DFT results

B1 Ga2 P3 [Cc], Se dopant on a P site (site 2 of 3), 1 out of 18 | PBEsol+D3 | computed max. energy gap near EF: 0.910 eV | computed E_gap (HOMO-LUMO): 0.000 eV
gamma-gallium selenide, S dopant on a Se site (site 2 of 2), 1 out of 14 | PBE+D3(BJ) | a-axis length: 3.759 Å | c-axis lattice parameter: 23.72 Å | mean dopant-site bond length (CN = 3): 2.362 Å | volumetric strain based on volume per atom: -0.854 %
Ag2 As1 Na1 P1 Sc1 [P321] | PET-MAD-S 1.6 (machine-learned potential) | transverse elastic wave velocity in the polycrystal: 2.468 km/s | Debye temperature from elastic wave velocities: 306.7 K
Cl1 F3 Sr2(11-20) [R3m], film thickness 6.3 Å | PBEsol+D3(BJ) | VBM depth below vacuum: 5.8 eV
ZrTiO4 (zirconium titanate) [I-4m2], (100) slab, film thickness 5.9 Å | PBE | surface energy σ: 0.7 J m-2
Cd1 Cl4 Mg1, freestanding sheet | PBEsol | computed VBM–CBM gap: 4.2 eV
PtS2 (platinum disulfide) [P-3m1], freestanding sheet, N = 2 layers | PBE | computed smallest valence-to-conduction band gap at the same k-point: 1.183 eV
Sb2 Sn1 Te4 [R-3m] | HSEsol | computed VBM–CBM gap: 0.2 eV
InAl3O6 [R3], neutral Al vacancy (site 1 of 3), 40-atom cell, from the pure elements | PBE | formation energy E_f: 11.2 eV
Ge1 Si9 [Cm], P dopant on a Si site (site 3 of 9), 1 out of 27 | SevenNet-0 (machine-learned potential) | substitution energy: 0.0 eV
Ag1 Au1 Na6 O2 [Fm-3m] | r2SCAN | mean atomic volume: 19 A^3/atom
Cd3 Hg3 Se2 Te4 [P1] | HSE06 | computed max. energy gap near EF: 0.458 eV | computed E_gap (HOMO-LUMO): 0.458 eV
Pt2 S1 Se2 Te1(010) [Cm], film thickness 5.7 Å | PBEsol | work function: 5.3 eV
double perovskite strontium copper tungstate | PBE | largest atomic spin magnetic moment: 0.585 Bohr magnetons [experiment: ordered moment = 0.57 μB (for Cu, 3 K, high-flux neutron powder diffraction)]
C49 zirconium disilicide, neutral Si vacancy (next to 2 Si and 6 Zr), 30-site supercell | r2SCAN | DOS near EF (about ±0.4 eV): 0.239 states/eV per atom
IrCo2Ni, (100) film, about 10 Å thick ({100} on the underlying tetragonal axes) | RPBE | work function: 4.2 eV
O3 Rb2 Sn2 [R-3m] | MACE-MPA-0 (machine-learned potential) | mean atomic volume: 25 A^3/atom [experiment: volume = 23.07 Å³/atom (diffraction)]
Co1 Pd1 [R-3m] | MACE-MPA-0 (machine-learned potential) | mean atomic volume: 13 A^3/atom
Mg1 Te3 Zn2(11-20) [P3m1], film thickness 4.4 Å | vdW-DF-cx | computed smallest valence-to-conduction band gap at the same k-point: 2.840 eV
W2ReO9 [P-3m1] | PBE | DOS near EF (about ±0.4 eV): 0.136 states/eV per atom
TeO2 (tellurium dioxide) [P212121], (010) slab, film thickness 7.4 Å | PBEsol | computed smallest valence-to-conduction band gap at the same k-point: 3.120 eV [experiment: bulk TeO2 (alpha-TeO2 (paratellurite), P41212): smallest direct gap = 3.79 eV (powder, diffuse reflectance spectroscopy)]
ZrO2 (zirconia) [Pca21], (100) slab, film thickness 8.0 Å | PBE | electron affinity χ: 3.4 eV [experiment: ZrO2 (phase not stated): electron affinity = 2.5 eV]
S8 Sn2 Ti1 Zr1 [C2/m] | SCAN | CBM effective mass: 0.24 m0
Sb2Se3 [Pnma], sheet, 1 layer | HSE06@PBE | electron affinity χ: 4.1 eV [experiment: Sb2Se3 (Pnma): electron affinity = 4.15 eV]